compound, space group, case, functional, remark, result, experiment
(110)-oriented Rh₄Co surface, I4/m, 12.5 Å film, r2SCAN, -, work function 4.51 eV, -
Cr₃N₂, R-3c, -, PBEsol, -, theoretical band gap 0.00 eV, -
beta-GaS, -, "In-on-S substitution (InS), 1 in 16", LDA, -, theoretical widest gap near the Fermi level 0.300 eV; theoretical gap between filled and empty levels 0.000 eV, "undoped GaS (beta polytype, hexagonal, P63/mmc): band gap 2.59 eV (77 K)"
(100)-oriented Cd₃Zn₂Se₂Te₃ surface, Imm2, 8.7 Å film, SCAN+rVV10, -, ionization potential 5.47 eV, -
YPd7Si2, I4/mmm, "(100) surface, 8.0 Å film", HSE12, -, density of states within about 0.2 eV of the Fermi level 0.312 states/eV per atom, -
WCoPt, Imm2, "neutral W-on-Pt antisite, 27-atom cell", vdW-DF2, -, density of states within about 0.4 eV of the Fermi level 0.880 states/eV per atom, -
Nb₅Te₄, I4/m, "Mo-on-Nb substitution (MoNb) (12-fold site), 1 in 15", PBEsol, doubtful: it relaxed to a cell whose proportions differ from the given one's by over 8%, substitution energy 0.90 eV, -
SrMg2CrN4, Pmn21, "S substituting for N (site 1 of 3), 1 in 16", DSH, -, theoretical widest gap near the Fermi level 3.203 eV; theoretical gap between filled and empty levels 3.203 eV; net spin moment of the cell 1 μB; largest spin moment on one atom 1.101 μB, -
Ti₄VGa₃, I4/mmm, "Sn-on-Ga substitution (Sn_Ga) (8-fold site), 1 in 12", r2SCAN, -, substitution energy 0.52 eV, -
Ir, -, "Mo substitutional (MoIr), 1 in 27", HSEsol, -, density of states within about 0.4 eV of the Fermi level 0.573 states/eV per atom, -
BaCuGe₃, -, "(100) surface slab, about 9 Å thick (on the ordered crystal's own axes), with Pt for the outermost Cu", optPBE-vdW, doubtful, density of states within about 0.2 eV of the Fermi level 0.361 states/eV per atom, -
SrMg₅, P4/mmm, -, r2SCAN, doubtful, density of states within about 0.4 eV of the Fermi level 0.428 states/eV per atom, -
CdMn₂Br₆, -, freestanding sheet, LDA, -, electron affinity 4.66 eV, -
TaPtZn₂, P4mm, "W-on-Ta substitution (WTa), 1 in 8", r2SCAN+rVV10, -, substitution energy 0.73 eV, -
Ti2RuSi2, P4/mbm, -, PET-MAD-S 1.6 (machine-learned potential), -, volume 14.4 Å³/atom, -
VTe₂, R3m, "freestanding sheet, 3 layers", vdW-DF2, -, density of states within about 0.2 eV of the Fermi level 0.312 states/eV per atom; spin polarisation near the Fermi level -52.77 %; largest spin moment on one atom 0.960 μB, -
Ti₅Ru₆Al, Immm, "neutral H interstitial defect (Hᵢ), 24-atom cell", r2SCAN+SOC, -, density of states within about 0.4 eV of the Fermi level 0.229 states/eV per atom, -
(110)-oriented SrScAgSSe₂ surface, Cmcm, 7.7 Å film, HISS, -, theoretical smallest direct gap 3.079 eV, -
BaIn2Ir4Sn4, I-42m, -, r2SCAN, -, volume 22.2 Å³/atom, -
MgWO4, C2/c, "sheet, 1 layer", OFR2, -, electron affinity 3.90 eV, -
FePdP, P4/nmm, -, PBEsol, without LO-TO splitting, highest zone-center phonon 443 cm-1, -
(11-20)-oriented RbZnP surface, P6₃/mmc, 10.1 Å film, PBEsol+U, doubtful: it includes the strain energy of another functional's geometry, surface energy 0.48 J/m2, -
Cs₂MgCdP₂, P-4m2, "neutral Cs self-interstitial (Csᵢ), 24-atom cell, from the pure elements", SevenNet-l3i5 (machine-learned potential), -, formation energy 1.93 eV, -
RbInP, C2/m, -, optB88-vdW, -, hole mass (harmonic mean over directions) 0.501 m_e, -